## Ag3AsO4 (space group R3c), +1% axial strain in the [11-20] direction
PBEsol+D3(BJ) results
remark: doubtful: the gap is so narrow that the bands may be crossed or inverted
computed Eg: 0.07 eV
observed: unstrained Ag3AsO4 (P-43n): band gap 1.6 eV (powder)

## chalcopyrite AgGaS2 (space group I-42d), +1.6% biaxial strain in the (100) plane, other dimensions held
SG4 results
harmonic average of the effective mass of holes over crystal directions: 0.406 m_0

## GaSe (space group F-43m)
PBEsol+D3(BJ) results
volume per atom: 27.0 Å³/atom
observed: GaSe (P63/mmc): volume 24.13 Å³/atom (diffraction)

## ordered Cs1.5Rb0.25K0.25AuP (space group Cm)
mBEEF results
remark: doubtful: it includes the strain energy of another functional's geometry
formation energy from the elements: -0.55 eV per atom

## In2Sc3Ga2N7 (space group I4mm)
DFT-r2SCAN results
formation energy from the elements: -0.92 eV per atom

## Pd5AuP (space group P4/mmm)
MS-PBEl results
formation energy from the elements: -0.33 eV per atom

## Bi3AsS2Te4 (space group R3m), constrained to the Bi3SbS2Te4 lattice
r2SCAN+D3(BJ) results
harmonic average of the effective mass of holes over crystal directions: 0.729 m_0

## Ta2Nb2MoP5 (space group P-6m2), P-6m2 order with 0% unlike pairs
DFT-PBEsol results
computed Eg: 0.00 eV